Calculated properties

compound  symmetry  case  theory  remark  result  expt.
Ti₄Al₅ intermetallic  I4/mmm  -  DFT-r2SCAN  -  a-axis length 8.681 Å; c 3.833 Å  -
Cs3H2F  Immm  (001) surface, 19.6 Å film  DFT-HSE06  doubtful  calculated Eg (direct) 3.441 eV  -
Ti₂TaNi₂Al₅ intermetallic  P4/mbm  -  EAM (force field)  doubtful: it relaxed to a cell whose proportions differ from the given one's by over 8%; without LO-TO splitting  highest phonon wavenumber at q = 0 (without LO–TO splitting) 332 cm⁻¹  -
Sr₂CuSi (strontium copper silicide)  R3m  V_Si⁰, 28-atom host supercell, chemical potentials taken from the elemental phases  DFT-r2SCAN  -  ΔEf 1.96 eV  -
Zr₂Pd₂Ag₂InAl  P-4m2  In_Pd⁰, 32-atom supercell  HSE12s  -  electronic DOS in a window of about ±0.4 eV centered on the Fermi energy 0.264 states/eV per atom  -
ScTiIr intermetallic  P-62m  -  r²SCAN+SOC  -  volume 18.0 A^3/atom  -
Zr₆InSb (zirconium indium antimonide)  Pm-3  -  DFT-r2SCAN  -  a-axis length 5.636 Å; calculated density 7.273 g cm⁻³; average nearest-neighbor distance 2.884 Å; mean separation ⟨d⟩ between antimony and its 12 closest neighbors 3.155 Å  -
Cu₃BiS₄ (copper bismuth sulfide)  P-43m  -  DFT-r2SCAN  -  volume 20.2 A^3/atom  -
Sr2Bi3  Immm  -  PET-MAD-S 1.6 (machine-learned potential)  -  Hill-averaged shear modulus GH 19.24 GPa; Young's modulus (Voigt–Reuss–Hill average) 49.13 GPa; ν_VRH 0.276; longitudinal sound velocity vl (polycrystalline) 2.892 km s⁻¹; polycrystalline shear wave velocity 1.608 km s⁻¹; θD from the mean sound velocity 161.8 K  -
Zr₃CP(100) surface  Cmcm  6.9 Å thick  DFT-PBEsol  -  electronic DOS in a window of about ±0.2 eV centered on the Fermi energy 0.833 states/eV per atom  -
Mg₄Pt₂Ga₃ intermetallic  -  (100) slab, approximately 14 Å thick, indexed in the unit cell of the ordered structure  DFT-r2SCAN  -  electronic DOS in a window of about ±0.2 eV centered on the Fermi energy 0.252 states/eV per atom  -
SnBiSbTe₄  -  Sn_Sb⁰ in a sheet, 28-atom host supercell, chemical potentials taken from the elemental phases  r²SCAN+D3(BJ)-ATM  doubtful: it includes the strain energy of another functional's geometry  ΔEf -0.05 eV  -
V4W3Cr  P4/mmm  (110) surface, 8.5 Å film  HISS  -  electronic DOS in a window of about ±0.2 eV centered on the Fermi energy 0.695 states/eV per atom  -
Ge₆S₃SeTe₂  P1  Sb_Te (site 1 of 2), 1 out of 4  OFR2  doubtful: it includes the strain energy of another functional's geometry  substitution energy 0.59 eV  -
Mn₂CrCGe(100) surface  I4/mcm  10.4 Å thick  DFT-HSE06  -  electronic DOS in a window of about ±0.2 eV centered on the Fermi energy 0.319 states/eV per atom; spin polarization near the Fermi level -5.25 %; largest single-site spin moment (m_max) 3.256 μ_B  -
Hf₂VN₃ (hafnium vanadium nitride)  P-3m1  -  r²SCAN+SOC  doubtful  electronic DOS in a window of about ±0.2 eV centered on the Fermi energy 0.476 states/eV per atom  -
Ca₂Pd₂Bi intermetallic  C2/c  (010)-oriented surface, 8.5 Å thick  DFT-r2SCAN  -  electronic DOS in a window of about ±0.2 eV centered on the Fermi energy 0.362 states/eV per atom  -
Rb₂NbF₆ (rubidium niobium fluoride)  P-3m1  -  DFT (LDA)  -  electronic DOS in a window of about ±0.4 eV centered on the Fermi energy 0.883 states/eV per atom  -
LaTaO₄ (lanthanum tantalum oxide)  I4₁/a  (101)-oriented surface, 14.6 Å thick  rMS-RPBEl  -  calculated band gap 4.22 eV  -
RbScTl₂I₆ (rubidium scandium thallium iodide)  R3  Sc_Tl⁰ (site 2 of 2), 30-atom host supercell, chemical potentials taken from the elemental phases  DFT-PBEsol  -  ΔEf 0.12 eV  -
RhPt₃In intermetallic  Cmcm  (001)-oriented surface, 3.9 Å thick  DFT-r2SCAN  -  average nearest-neighbor distance 2.698 Å; geometric slab thickness excluding atomic radii 2.793 Å; closest atom–atom distance 2.619 Å  -
Nb₂Ni₂GeSi  Pmc2₁  -  HSE12  -  calculated band gap 0.00 eV  -
LiSbS₂  R-3  -  DFT-r2SCAN  -  a-axis length 14.02 Å; c 9.395 Å  a = 13.902, c = 9.207 Å (experimental cell quoted from the ICSD)
ZrTa₃Ga₂ intermetallic  Fmm2  Hf_Ta (next to 4 Ga, 8 Ta and 3 Zr), 1 out of 18  DFT-HSE06  -  substitution energy -0.43 eV  -
HoPd₂Si₂ (holmium palladium silicide)  I4/mmm  (100)-oriented surface, 4.1 Å thick  DFT-PBEsol  -  work function φ 4.30 eV  -
Fe₁₃Ir₃ intermetallic  P4/mmm  -  PBEsol+SOC  -  magnetic moment per atom 2.25 μB per atom  -
CoCu6  R-3m  -  optB88-vdW  -  electronic DOS in a window of about ±0.4 eV centered on the Fermi energy 0.500 states/eV per atom; spin polarization near the Fermi level -35.62 %; largest single-site spin moment (m_max) 1.451 μ_B  -
chalcopyrite CdSnAs₂  I-42d  Sb_Sn, 1 out of 8  DFT-r2SCAN  doubtful  substitution energy 0.99 eV  -
Hf₂Ti₂VSe₁₀ (hafnium titanium vanadium selenide)  -  As_Se (next to 1 Hf and 2 Ti) in a sheet, with 5% arsenic  DFT-r2SCAN  doubtful  work function φ 5.55 eV  -
fcc Ni(111) surface  -  6.0 Å thick  DFT-PBEsol  -  average nearest-neighbor distance 2.425 Å; geometric slab thickness excluding atomic radii 3.942 Å; closest atom–atom distance 2.425 Å  -
LaPdAuSn₂ intermetallic  P4/nmm  (100)-oriented surface, 9.2 Å thick  MGGAC  -  work function φ 4.29 eV  -
Zr₂Ir₂Al₃Ga intermetallic  Cm  -  SevenNet-l3i5 (machine-learned potential)  -  Hill-averaged shear modulus GH 19.68 GPa; Young's modulus (Voigt–Reuss–Hill average) 56.40 GPa; largest normal-mode wavenumber at the simulation cell's Brillouin-zone center 353.6 cm⁻¹; enthalpy of mixing ΔH_mix from the Cmcm end members ZrIrGa₂ and ZrIrAl₂ -10.97 meV atom⁻¹; ν_VRH 0.433; longitudinal sound velocity vl (polycrystalline) 4.364 km s⁻¹  -